Computed values

HSE06 hybrid DFT run on Ti2MoRu9 in P-3m1 finished: density of states within about 0.4 eV of the Fermi level = 0.871 states/eV per atom
DFT-LDA run on Cs3Li3Bi2 in R-3m (remark: doubtful) finished: hole mass (harmonic mean over directions) = 1.128 m_e
HSE06 hybrid DFT run on Na2YAgI5Br in P1 finished: calculated smallest direct gap = 4.218 eV
SOGGA11 run on zirconium arsenide (Zr2As) in I4/mmm finished: calculated band gap = 0.0 eV
DD-PBE0 run on scandium magnesium sulfide (Sc2MgS4) in R3m finished: calculated band gap = 2.0 eV; vs measured: Sc2MgS4 (Fd-3m): band gap = 3.0 eV (powder, 300 K, optical)
HSE06 hybrid DFT run on niobium tungsten ruthenium silicide (NbWRu6Si4) in I4/mmm finished: volume = 13 Å³/atom
HSEsol run on cotunnite hafnium dioxide, -2% uniaxial strain along [010] finished: calculated band gap = 4.6 eV; vs measured: unstrained HfO2 (phase not stated): band gap = 5.5 eV (bulk)
HSE06 hybrid DFT run on lanthanum indium selenide (LaInSe2) in Amm2, on the lattice of LaInTe2 finished: calculated band gap = 0.3 eV